Simulation summary

[PET-OMat-S (machine-learned potential)] δ-lithium aluminium oxide: average volume per atom = 8.0 Å³ per atom [measured: LiAlO2 (P41212): volume = 10.52 Å³/atom (diffraction)]
[AM05] K2VI3F in Immm: average volume per atom = 31.7 Å³ per atom
[HISS+SOC] monoclinic La4PAsSb2 in P2/m, No. 10, uniaxial strain ε = -1% along [001]: average volume per atom = 31.5 Å³ per atom
[PBEsol+D3(BJ)-ATM] cubic magnesium hexafluorostannate in Fm-3m, No. 225: average volume per atom = 15.3 Å³ per atom
[r²SCAN] delta-tungsten monocarbide, uniaxial strain ε = +1.6% along [0001]: average volume per atom = 10.5 Å³ per atom [measured: unstrained WC (P-6m2): volume = 10.38 Å³/atom (300 K, diffraction)]
[rSCAN] YRhS in F-43m: average volume per atom = 19.4 Å³ per atom
[r²SCAN] monoclinic Zn2Ga2Sn2Sb5P in C2, No. 5: average volume per atom = 29.1 Å³ per atom
[optB88-vdW] orthorhombic iodine(I) chloride in Cmcm, No. 63 (remark: doubtful: it relaxed to a cell whose proportions differ from the given one's by over 8%): average volume per atom = 34.9 Å³ per atom [measured: ICl (P21/c): volume = 35.72 Å³/atom (diffraction)]
[r²SCAN] trigonal Pb3SeTe2 in P-3m1, No. 164: average volume per atom = 33.0 Å³ per atom
[r2SCAN+D3(BJ)-ATM] ScAlO3 in R-3c: average volume per atom = 9.4 Å³ per atom [measured: ScAlO3 (Pnma): volume = 9.30 Å³/atom (283 K, diffraction)]
[HISS] cubic Ca4Pt in Pm-3m, No. 221: average volume per atom = 37.4 Å³ per atom
[optB88-vdW] orthorhombic YRhAuCu in Pmmm, No. 47: average volume per atom = 17.3 Å³ per atom
[LDA] rhombohedral LiScSn2O6 in R3, No. 146: average volume per atom = 11.3 Å³ per atom
[r2SCAN+rVV10+SOC] tetragonal GaB4As4Sb in I-4, No. 82: average volume per atom = 16.0 Å³ per atom
[Stillinger-Weber (force field)] trigonal Zn6Se5Te in P3m1, No. 156: average volume per atom = 23.8 Å³ per atom
[HSE] monoclinic Sr3CaSb4N4 in Cm, No. 8: average volume per atom = 23.1 Å³ per atom